compound  symmetry  system  experiment  method  remark  result
Ca<sub>2</sub>ZnN<sub>2</sub>  I4/mmm  +2.4% isotropic strain within the (001) plane  -  GGA-PBEsol  doubtful  static dielectric constant 17.4
alpha-TeO2  P41212  -2.4% uniaxial strain along [110]  unstrained TeO2 (alpha-TeO2 (paratellurite), P41212): smallest direct gap 3.79 eV (powder, diffuse reflectance spectroscopy)  HSE06@PBE  -  calculated smallest direct gap 4.156 eV
In<sub>8</sub>N<sub>5</sub>Sb<sub>3</sub>  Pm  -  -  PET-MAD-S 1.6 (machine-learned potential)  -  volume 22.8 Å³ per atom
ZrMoN2  P-3m1  -  -  r²SCAN  -  formation energy -0.98 eV per atom